DFT results

DFT-r2SCAN gives monoclinic NaCr₄VS₈ [No. 8] a heat of formation of -1.12 eV atom⁻¹. r2SCAN+U predicts that NiFeO2 [I41/amd] has a heat of formation of -1.32 eV atom⁻¹. r2SCAN+rVV10 gives orthorhombic Mn₂Fe₂O₅ [No. 63] a heat of formation of -1.82 eV atom⁻¹. DFT-r2SCAN gives BaMgF4 [Cmc21] a heat of formation of -4.02 eV atom⁻¹. DFT-r2SCAN predicts that orthorhombic Co₅Ga₃ [No. 65] has a heat of formation of -0.14 eV atom⁻¹. DFT-PBE gives PbI2 [Cmmm] a heat of formation of -0.56 eV atom⁻¹. Experimentally, PbI2 (P-3m1) has a formation enthalpy of -175.5 kJ/mol (standard enthalpy quoted from a thermochemical table). DFT-r2SCAN predicts that MnNiSn [F-43m] has a heat of formation of -0.20 eV atom⁻¹. DFT-r2SCAN gives rhombohedral Nb₃N₂ [No. 167] a heat of formation of -1.13 eV atom⁻¹. r2SCAN+rVV10 predicts that Li3BN2 [C2/m] has a heat of formation of -0.96 eV atom⁻¹. Experiment gives Li3BN2 (P42/mnm) a formation enthalpy of -534.5 kJ/mol (high-temperature oxide melt drop solution calorimetry). DFT-r2SCAN gives cubic Cs₂HgTcBr₆ [No. 225] a heat of formation of -1.17 eV atom⁻¹. DFT-r2SCAN gives cubic Cr₃Ni [No. 221] (no spin) a heat of formation of 0.38 eV atom⁻¹. DFT-r2SCAN predicts that hexagonal LaPd₂Ga₃ [No. 191] has a heat of formation of -0.79 eV atom⁻¹. DFT-r2SCAN predicts that orthorhombic KMn₄AsSe₃ [No. 38] has a heat of formation of -0.90 eV atom⁻¹. r2SCAN+rVV10 gives monoclinic C₆Cl₂F₄ [No. 12] a heat of formation of -0.68 eV atom⁻¹. DFT-r2SCAN gives orthorhombic Re₂RuOs [No. 44] a heat of formation of -0.09 eV atom⁻¹. DFT-r2SCAN gives cubic Mn₇ThO₁₂ [No. 204] a heat of formation of -2.35 eV atom⁻¹. DFT-PBE predicts that LiSr2Mg2N3 [P63/mmc] has a heat of formation of -0.56 eV atom⁻¹. r2SCAN+rVV10 predicts that orthorhombic Co₂SiSe₄ [No. 50] has a heat of formation of -0.33 eV atom⁻¹. r2SCAN+U predicts that K2Co(SeO4)2·2H2O [P-1] has a heat of formation of -1.29 eV atom⁻¹. DFT-r2SCAN predicts that LaCoN [Cmcm] has a heat of formation of -0.78 eV atom⁻¹. r2SCAN+rVV10 gives orthorhombic IrSiAs [No. 31] a heat of formation of -0.51 eV atom⁻¹. DFT-r2SCAN predicts that tetragonal CuCdPd₂O₄ [No. 131] has a heat of formation of -0.78 eV atom⁻¹. optB86b-vdW gives orthorhombic PbHgF₄ [No. 70] a heat of formation of -1.98 eV atom⁻¹. DFT-r2SCAN predicts that tetragonal LiPt₄Ga₂ [No. 136] has a heat of formation of -0.57 eV atom⁻¹.